the Ni-Al compound Ni₃Al₄ [C2/m] (in the Ni₃Sn₄ lattice) was studied in PBEsol, where its density of states within about 0.2 eV of the Fermi level equals 0.511 states/eV per atom.

Within r2SCAN, V2PAsS6 [Cm] is found to have a density of states within about 0.2 eV of the Fermi level of 0.473 states/eV per atom, a spin polarisation near the Fermi level of 99.84 % and a largest spin moment on one atom of 1.979 μB.

WC-type NbN [P-6m2] (+2.25% biaxial strain in the (0001) plane, other dimensions held) was studied in rev-vdW-DF2, where its density of states within about 0.2 eV of the Fermi level equals 0.127 states/eV per atom, its energy relative to the unstrained cell equals 25.40 meV/atom and its mean in-plane stress, positive in tension equals 15.82 GPa.

Within LDA, Pb2NiN2 [I4/mmm] is found to have a density of states within about 0.2 eV of the Fermi level of 0.703 states/eV per atom.

NbSnTe₄ (niobium tin telluride) [P3m1] (biaxial ε_∥ = -0.75%, (0001) plane) was studied in revPBE, where its density of states within about 0.2 eV of the Fermi level equals 0.832 states/eV per atom.

Within r2SCAN+rVV10, HfMoN₂ (hafnium molybdenum nitride) [P-6m2] (+1.5% (11-20) biaxial strain, out-of-plane dimension fixed) is found to have a density of states within about 0.2 eV of the Fermi level of 0.568 states/eV per atom.

Within PBE, ordered Ta₀.₅Nb₀.₅Co₃ [P-6m2] (ε = +1.5% along [11-20], all other strain components zero) is found to have a density of states within about 0.2 eV of the Fermi level of 1.018 states/eV per atom, an energy relative to the unstrained cell of 3.133 meV/atom and a uniaxial stress, positive in tension of 5.718 GPa.

Within PBE, the Sr-Al compound SrAl₄ [I4/mmm] (in the SrGa₄ lattice) is found to have a density of states within about 0.2 eV of the Fermi level of 0.256 states/eV per atom.

Within PBE, the W-Ru compound W₂Ru [P-3m1] is found to have a density of states within about 0.2 eV of the Fermi level of 1.278 states/eV per atom and a mean Fermi velocity of 4.046 10⁵ m/s.

In experiments on CeTe (Fm-3m), the ordered moment is 0.3 μB (for Ce). CeTe [Fm-3m] was studied in PBE, where its density of states within about 0.2 eV of the Fermi level equals 3.872 states/eV per atom, its mean Fermi velocity equals 1.033 10⁵ m/s, its spin polarisation near the Fermi level equals 76.21 % and its largest spin moment on one atom equals 0.830 μB.

PdPt₃SiGe₃ [Pm] (in the Pt₃NiSiGe₃ lattice) was studied in r2SCAN, where its density of states within about 0.2 eV of the Fermi level equals 0.235 states/eV per atom.

Ga2PSb [R3m] (-3% biaxial strain in the (0001) plane, other dimensions held) was studied in LDA, where its density of states within about 0.2 eV of the Fermi level equals 0.044 states/eV per atom, its energy relative to the unstrained cell equals 23.73 meV/atom and its mean in-plane stress, positive in tension equals -5.748 GPa.

Cu [Fm-3m] was studied in PW91, where its density of states within about 0.2 eV of the Fermi level equals 0.306 states/eV per atom and its mean Fermi velocity equals 10.83 10⁵ m/s.

SnGe2Si5 [P3m1] (+0.8% biaxial strain in the (0001) plane) was studied in r2SCAN, where its density of states within about 0.2 eV of the Fermi level equals 0.087 states/eV per atom, its energy relative to the unstrained cell equals 1.540 meV/atom and its mean in-plane stress, positive in tension equals 1.475 GPa.

Within PBE, the Hf-Pd compound Hf₃Pd [P6₃/mmc] (external pressure of 5 GPa) is found to have a density of states within about 0.2 eV of the Fermi level of 1.053 states/eV per atom.

Within PBEsol, a two-dimensional crystal of TaNb₂O₆ (tantalum niobium oxide) is found to have a density of states within about 0.2 eV of the Fermi level of 0.181 states/eV per atom.

ordered Sn₀.₃Si₀.₇ [I-4m2] was studied in PBEsol, where its density of states within about 0.2 eV of the Fermi level equals 0.147 states/eV per atom.

B2 RuAl [Pm-3m] was studied in rSCAN, where its density of states within about 0.2 eV of the Fermi level equals 0.783 states/eV per atom and its mean Fermi velocity equals 5.650 10⁵ m/s.

Within LDA, PtZn [P63/mmc] (remark: doubtful) is found to have a density of states within about 0.2 eV of the Fermi level of 0.262 states/eV per atom.

MoP [P-6m2] (-1.5% biaxial strain in the (0001) plane) was studied in PBE, where its density of states within about 0.2 eV of the Fermi level equals 0.370 states/eV per atom, its mean Fermi velocity equals 6.485 10⁵ m/s, its energy relative to the unstrained cell equals 7.893 meV/atom and its mean in-plane stress, positive in tension equals -5.874 GPa.

Within LDA (VWN), Ba₂RuNbO₆ (barium ruthenium niobium oxide) [P4/mmm] (biaxial ε_∥ = +1.5%, (110) plane) is found to have a density of states within about 0.2 eV of the Fermi level of 0.456 states/eV per atom, a spin polarisation near the Fermi level of -1.56 % and a largest spin moment on one atom of 0.208 μB.

WTiO₄ (tungsten titanium oxide) [P-6m2] was studied in vdW-DF-C09 (remark: doubtful), where its density of states within about 0.2 eV of the Fermi level equals 0.135 states/eV per atom.

TiTaC₂ (titanium tantalum carbide) [Pmmn] (+3% shear, axes [001] and [100]) was studied in WC, where its density of states within about 0.2 eV of the Fermi level equals 0.307 states/eV per atom.

TaW2Mo2C5 [P3m1] (+4.5% shear strain between [1-100] and [0001]) was studied in r2SCAN, where its density of states within about 0.2 eV of the Fermi level equals 0.268 states/eV per atom.

Within PBE, the Mo-Fe-Sn compound Mo₃Fe₃Sn₂ [Amm2] (ε = +2.4% along [001], all other strain components zero) is found to have a density of states within about 0.2 eV of the Fermi level of 0.605 states/eV per atom, a spin polarisation near the Fermi level of 7.64 % and a largest spin moment on one atom of 2.513 μB.

PtPd [R-3m] (on the lattice of FePd) was studied in PBE, where its density of states within about 0.2 eV of the Fermi level equals 1.629 states/eV per atom and its mean Fermi velocity equals 3.858 10⁵ m/s.

the Mo-Ir compound Mo₂Ir [Fm-3m] (external pressure of 3 GPa) was studied in LDA, where its density of states within about 0.2 eV of the Fermi level equals 0.960 states/eV per atom and its mean Fermi velocity equals 3.876 10⁵ m/s.

Nb₂C (niobium carbide) [P-3m1] (+2.4% (0001) biaxial strain, out-of-plane dimension fixed) was studied in PBEsol, where its density of states within about 0.2 eV of the Fermi level equals 0.516 states/eV per atom, its energy relative to the unstrained cell equals 26.46 meV/atom and its mean in-plane stress, positive in tension equals 12.33 GPa.

Within PBE, HfMoP₂ (hafnium molybdenum phosphide) [Imm2] (uniaxial strain ∥ [001]: -1.6%) is found to have a density of states within about 0.2 eV of the Fermi level of 0.185 states/eV per atom, a mean Fermi velocity of 3.015 10⁵ m/s, an energy relative to the unstrained cell of 2.545 meV/atom and a uniaxial stress, positive in tension of -3.123 GPa.

Hg₃Sb (mercury antimonide) [Pmmm] was studied in PBEsol, where its density of states within about 0.2 eV of the Fermi level equals 0.423 states/eV per atom and its mean Fermi velocity equals 9.193 10⁵ m/s.

Sb₄P₃As [Amm2] (in the In₄P₃As lattice) was studied in PBE, where its density of states within about 0.2 eV of the Fermi level equals 0.420 states/eV per atom.

Within PBE, the Ag-Cu-Sn compound Ag₂CuSn [P2₁/m] (biaxial ε_∥ = +1.2%, (001) plane) (remark: doubtful: the k-mesh, or the interpolation on it, may be too coarse) is found to have a density of states within about 0.2 eV of the Fermi level of 0.265 states/eV per atom.